When rhombohedral ordered Si0.75Ge0.25O2 (R-3) ((0001) in-plane biaxial strain of +3%, no out-of-plane cell relaxation) is calculated with HSE06@PBE, the calculated E_gap is 3.54 eV.
We ran HSE03 on tetragonal ordered HgS0.5Se0.5 (P-4m2) and found that its calculated E_gap is 0.00 eV.
When monoclinic Zn4MgCaAs4 (P2/m) ((001) in-plane biaxial strain of -3.6%, no out-of-plane cell relaxation) is calculated with hybrid DFT (HSE06), the calculated E_gap is 0.46 eV.
We ran DFT (PBE) on HfTiO4 (P-4m2) and found that its calculated E_gap is 2.41 eV. Experimentally, HfTiO4 (orthorhombic, Pbcn) has an optical gap of 3.42 eV (film, as deposited, indirect allowed transition, XPS Hf:Ti 0.48:0.52, optical absorption).
When B8 MgTe is calculated with HSE06@PBE, the calculated E_gap is 1.51 eV. When MgTe (F-43m) is measured, the band gap is 3.6 eV.
We ran HSE06@PBE on zincblende CdSe and found that its calculated E_gap is 1.37 eV. Experimentally, it has a band gap of 1.7 eV (zincblende, 300 K).
We ran DFT (PBEsol) on rhombohedral MoV3O6 (R3) (biaxially strained by +2.4% in the (0001) plane) (remark: doubtful: it relaxed to a cell whose proportions differ from the given one's by over 8%) and found that its calculated E_gap is 0.00 eV.
When cubic Cs2GeI6 (Fm-3m) (lattice parameters set to Cs2SnI6 values) is calculated with DFT (PBEsol), the calculated E_gap is 0.00 eV.
When monoclinic ordered Sc0.5Al0.5BN2 (Pm) is calculated with r2SCAN0, the calculated E_gap is 4.39 eV.
We ran GW (G₀W₀@PBE) on CdZnSeS (Pmm2) (-1% biaxial strain in the (001) plane) and found that its calculated E_gap is 1.61 eV. In the lab, Cd0.5Zn0.5S0.5Se0.5 (wurtzite, P63mc) shows a band gap of 2.45 eV (film, 300 K, optical transmission).
We ran hybrid DFT (HSE06) on Y3ScIn2N6 (Pmmm) and found that its calculated E_gap is 1.36 eV.
When trigonal Mo2Nb2CAs3 (P3m1) is calculated with vdW-DF, the calculated E_gap is 0.00 eV.
When monoclinic VWZr2N4 (Cm) is calculated with DFT (r2SCAN), the calculated E_gap is 0.00 eV.
When NiAs-type MnSb is calculated with DFT (LDA) (remark: not the ground state), the calculated E_gap is 0.00 eV.
We ran PBE0@PBE on trigonal ZnS (P3m1) and found that its calculated E_gap is 4.15 eV. As measured, ZnS (zinc blende, F-43m) has a band gap of 3.7 eV.
We ran PBE0 on trigonal Y2O3 (P-3m1) (lattice parameters set to La2O3 values) and found that its calculated E_gap is 5.72 eV. Measurements on unstrained Y2O3 (Ia-3) find a band gap of 5.6 eV (approximate).
When Pd5Hg (P3m1) is calculated with DFT (PBE), the calculated E_gap is 0.00 eV.
We ran HSE06@PBE on Al4TeSe2S (P3m1) and found that its calculated E_gap is 1.24 eV.
When tetragonal WMgSr2O6 is calculated with PBEsol0, the calculated E_gap is 5.05 eV. In the lab, it shows an optical gap of 3.6 eV (at room temperature, from the onset of optical absorption).
We ran DFT (PBEsol) on In3Ga2AlAs6 (C222) (remark: doubtful: the gap is so narrow that the bands may be crossed or inverted) and found that its calculated E_gap is 0.11 eV.
We ran DFT (LDA) on hexagonal ordered Sn0.5Ge0.5 (P63mc) (+2.4% uniaxial deformation along [0001], cell otherwise fixed) and found that its calculated E_gap is 0.00 eV.
We ran DFT (r2SCAN) on tetragonal ordered Ca0.5Sr0.5O2 (I422) (+1.5% [001] uniaxial strain) and found that its calculated E_gap is 3.23 eV.
When trigonal AlCaLiF6 (P-31c) (biaxially strained by +1.5% in the (0001) plane) is calculated with HSE06@PBE, the calculated E_gap is 10.04 eV. In experiments on unstrained AlCaLiF6 (P-31c), the optical gap is 11.07 eV (VUV absorption edge at 112 nm).
When rh-In2O3 is calculated with WC, the calculated E_gap is 1.09 eV. Experimentally, it has an optical gap of 3.7 eV (corundum (α)).